{"formula": "Ge2SbScTe5", "sg": "P3m1", "case": "+1% biaxial strain in the (0001) plane", "xc": "mBEEF", "theoretical band gap [eV]": 0.4}
{"formula": "O5Ta2", "sg": "Cmmm", "case": "started as P2/m", "xc": "LDA", "theoretical band gap [eV]": 2.1, "measured": "O5Ta2 (phase not stated): band gap = 4.0 eV"}
{"formula": "V2Ni12Si7", "sg": "P-3", "case": "on the lattice of Hf2Ni12Si7", "xc": "HSE", "theoretical band gap [eV]": 0.0}
{"formula": "HfNO2Sc", "sg": "I212121", "case": "+1% biaxial strain in the (001) plane", "xc": "HSE", "theoretical band gap [eV]": 3.5}
{"formula": "AuNi4Sn5", "sg": "P4/mmm", "xc": "GGA-PBEsol", "theoretical band gap [eV]": 0.0}
{"formula": "BaPbSc4O8", "sg": "F-43m", "xc": "B3LYP", "theoretical band gap [eV]": 4.0}
{"formula": "Cu5Ni2", "sg": "R-3m", "xc": "LDA", "theoretical band gap [eV]": 0.0}
{"formula": "Cl4LiLu", "sg": "I41/a", "xc": "DD-r2SCANH", "theoretical band gap [eV]": 7.6}
{"formula": "NiPbBr6", "sg": "R-3", "xc": "HSE", "theoretical band gap [eV]": 0.8}
{"formula": "Cu6Ni", "sg": "C2/m", "xc": "vdW-DF3-opt2", "theoretical band gap [eV]": 0.0}
{"formula": "stannite Cu2GeSe4Zn", "xc": "CAM-B3LYP", "theoretical band gap [eV]": 3.4, "measured": "Cu2GeSe4Zn (I-4): band gap = 1.38 eV (powder, diffuse reflectance)"}
{"formula": "gray As", "case": "at 0.5 GPa", "xc": "rev-vdW-DF2", "theoretical band gap [eV]": 0.0, "measured": "As (grey amorphous) at ambient pressure: band gap = 1.2 eV (300 K)"}